DFT results

formula  space group  case  functional  volume [Å3/atom]  experimental value
LuB2C2  P4/mbm  -  MACE-MPA-0 (machine-learned potential)  9.5  volume = 9.76 Å³/atom (diffraction)
alpha-GaN  -  (10-10) plane strained biaxially by +1%  DFT (r2SCAN)  11.6  unstrained GaN (P63mc): volume = 11.52 Å³/atom (diffraction)
LaGdGa2Al6  Amm2  -  PBEsol+U  19.7  -
In3Al4As7  R3m  -  HISS+SOC  24.8  -
MgLu3N  Pm-3m  -  DFT (r2SCAN)  21.2  -
TiTaRuAl5  P4/mmm  -  DFT (PBEsol)  15.2  -
BaPdSn  P63/mmc  -  vdW-DF-C09  29.4  -
Cd2PAt  I-42d  -  DFT (PBEsol)  32.1  -